[DFT (r2SCAN)] La2PdIrMg4 intermetallic in Amm2, at the lattice parameters of La2PdIrIn4: electronic density of states near the Fermi level (within about 0.2 eV) = 0.639 states/eV per atom
[DFT (r2SCAN)] RbAuSe2 in P4/mbm: cell volume per atom = 30 Å3/atom
[OFR2] Pb4CdTe5 (lead cadmium telluride) in Immm: calculated minimum direct energy gap = 1.067 eV
[DFT-PBEsol] Nb3Mo3Al2 in Pmm2: cell volume per atom = 16 Å3/atom
[MACE-MPA-0 (machine-learned potential)] Al4NP2Sb in P-4m2, +1.6% biaxial strain in the (110) plane: cell volume per atom = 20 Å3/atom
[DFT (LDA)] YNiAs (yttrium nickel arsenide) in P63/mmc: formation enthalpy = -1.1 eV/atom
[rev-vdW-DF2] hexagonal WC, +0.8% [0001] uniaxial strain: electronic density of states near the Fermi level (within about 0.2 eV) = 0.136 states/eV per atom, E_strain = 1.832 meV/atom, uniaxial stress σ (positive in tension) = 7.175 GPa
[MACE-MPA-0 (machine-learned potential)] BaAgSn intermetallic in P63/mmc: C44 = 19.56 GPa, Poisson's ratio (Voigt–Reuss–Hill average) = 0.249, longitudinal wave speed cL in a polycrystal = 2.692 km s⁻¹, transverse acoustic velocity vT in polycrystalline form = 1.556 km s⁻¹, Debye temperature from elastic constants = 159.7 K
[MVS] HfFe2Sn intermetallic in Fm-3m: electronic density of states near the Fermi level (within about 0.4 eV) = 0.495 states/eV per atom
[PET-OMAD-S (machine-learned potential)] BaNiSn3 in I4mm, -1% biaxial strain in the (001) plane: minimum optical phonon frequency ω_min at the Γ point (imaginary modes negative) = 73.18 cm⁻¹
[DFT-PBEsol] Cu3Sn2 intermetallic in C2/m (remark: doubtful): ρ = 8.601 g cm⁻³
[hybrid DFT (HSE06)] LaLuIr4B4N2 in Cmmm: cell volume per atom = 12 Å3/atom
[MS-B86bl] rock salt InN, +3% [110] uniaxial strain: calculated Eg = 0.0 eV [observed: unstrained InN (P63mc): band gap 0.7 eV (photoluminescence)]
[r²SCANh] Mg4Sb2O in I4/mmm: cell volume per atom = 19 Å3/atom
[DFT (r2SCAN)] CsRbK2Cd4As4 in C2/m: calculated minimum direct energy gap = 0.194 eV
[DFT-PBEsol] Ta3VW4 intermetallic in Cmmm: formation enthalpy = -0.1 eV/atom